Task: estimate the r²SCAN result for LuNiSn4 (space group Cmmm).
Answer: number of electrons in occupied 5d states per Lu atom 2.3, mean energy of the filled lutetium 5d states measured from the Fermi level -2.70 eV, number of electrons in occupied 4f states per Lu atom 14, mean energy of the filled lutetium 4f states measured from the Fermi level -5.56 eV, number of electrons in occupied 3d states per Ni atom 9.0 and mean energy of the filled nickel 3d states measured from the Fermi level -2.33 eV

Q: What does r²SCAN give for SrSiO3 (space group P-1)?
A: The incompressibility is 74 GPa.
Experimentally, SrSiO3 (Pm-3m) has a bulk modulus of 211 GPa (diamond-anvil cell P-V data).

Task: estimate the r²SCAN result for La3PtIn (space group P21/m).
Answer: net magnetization 0.05 Bohr magnetons per atom

Q: What does r²SCAN give for Sr2Ir5Ge4 (space group Fmmm)?
A: The unscreened free-electron (Drude) plasma energy is 3.95 eV, the minimum unscreened plasma energy over polarizations is 1.82 eV, the ħω of the lowest plasmon is 16.79 eV, the negative of the ratio of the real to the imaginary part of the permittivity at 633 nm is 0.18, the αs (opaque sample) is 45 % and the daylight transmission at 10 nm thickness is 34 %.

Q: What does r²SCAN give for the 99Ru Mössbauer spectrum of Y2Ru5B4 (space group Fmmm)?
A: The mean IS (vs. metallic Ru) is -0.10 mm/s.

Task: estimate the r2SCAN+rVV10 shifted to the HSE06 gap result for C5H9NO2 (space group P2_12_12_1).
Answer: n∞ 1.58, ion-clamped dielectric constant 2.50, RI at 589 nm 1.59, Δn(λ → ∞) 0.045, Δn(589 nm) 0.047 and constringence 64

Q: What does r²SCAN give for ScOsGe (space group P-62m)?
A: The absorption cross section per unit volume of a small sphere in water from 400 to 700 nm is 9.2 μm²/μm³ and the absorption cross section per unit volume of a small sphere in water from 700 to 1350 nm is 2.3 μm²/μm³.

Q: What does r2SCAN+U give for K2FePuO6 (space group Fm-3m)?
A: The formation energy relative to the convex hull is 33 meV atom⁻¹ and the theoretical density is 6.01 g/cm³.